Simulation summary

We ran r²SCAN+U+rVV10 on CsCoRuCl6 (C2) and found that its hole mass (at 5° from a) is 4.9 m_e and its hole mass (at 5° from the normal to the ab plane) is 33 m_e.

When YAcO2Se (P4mm) is calculated with DFT-r2SCAN, the hole mass (in the ab plane) is 0.81 m_e and the hole mass (along c) is 5.0 m_e.

We ran r²SCAN+rVV10 on monoclinic GaTe and found that its hole mass (along a) is 0.24 m_e, its hole mass (along b) is 1.0 m_e and its hole mass (normal to the ab plane) is 4.2 m_e. Measurements on it find a hole mass of 0.6 m_e (single crystal, density-of-states mass from a fit to Hall data).

When CuNi2TeO6 (P1) is calculated with r²SCAN+U, the hole mass (at 19° from [1−10]) is 2.9 m_e, the hole mass (at 18° from a) is 6.9 m_e and the hole mass (at 15° from the normal to the ab plane) is 9.4 m_e.

When Cs4CdNi3F12 (R-3m) is calculated with r²SCAN+U, the hole mass (in the ab plane) is 50 m_e.

We ran r²SCAN+U on Ag2NiFeF7 (Imma) and found that its hole mass (along a) is 7.7 m_e, its hole mass (along b) is 8.6 m_e and its hole mass (along c) is 10 m_e.

When PbCeAg2Br8 (P-1) is calculated with r²SCAN+rVV10, the hole mass (at 13° from [11−1]) is 1.1 m_e, the hole mass (at 12° from [111]) is 2.8 m_e and the hole mass (at 14° from [1−10]) is 33 m_e.

We ran DFT-r2SCAN on CsK2FeH6 (I4/mmm) and found that its hole mass (in the ab plane) is 43 m_e.

When Pr2TeS2 (P-3m1) is calculated with r²SCAN+rVV10, the hole mass (in the ab plane) is 0.69 m_e and the hole mass (along c) is 0.47 m_e.

We ran r²SCAN+rVV10 on Gd3UO4Br4 (Amm2) and found that its hole mass (along b) is 5.2 m_e and its hole mass (along a) is 9.4 m_e.

When HfSnS3 (P21/m) is calculated with r²SCAN+rVV10, the hole mass (at 11° from a) is 0.19 m_e, the hole mass (at 11° from the normal to the ab plane) is 0.96 m_e and the hole mass (along b) is 1.2 m_e.

We ran r²SCAN+rVV10 on C12H10O16Tb2 (P-1) and found that its hole mass (at 5° from a) is 1.9 m_e and its hole mass (at 11° from [111]) is 8.2 m_e.